| Formula | Space group | System | measured | Method | Result |
|---|---|---|---|---|---|
| Bi₂O₂Se | I4/mmm | - | electronic permittivity = 13.3 (single crystal, in the basal plane, infrared reflectivity fit) | r2SCAN | electronic permittivity 11.0; refractive index 3.31; birefringence 0.414; reflectance below the gap 0.287; electronic polarisability 17.1 Å³ per formula unit; highest polar longitudinal frequency 513 cm-1 |
| TaMnRuSn | F-43m | for T = 300 K | - | r2SCAN | frequency below which heat is carried (50%) 94 cm-1; frequency below which heat is carried (90%) 190 cm-1 |
| TiMnCoSi | F-43m | - | - | r2SCAN | mean electronic permittivity 28.40 |
| PdP₃ | Im-3 | - | - | r2SCAN | phonon-limited resistivity at 300 K 93.0 μΩ cm |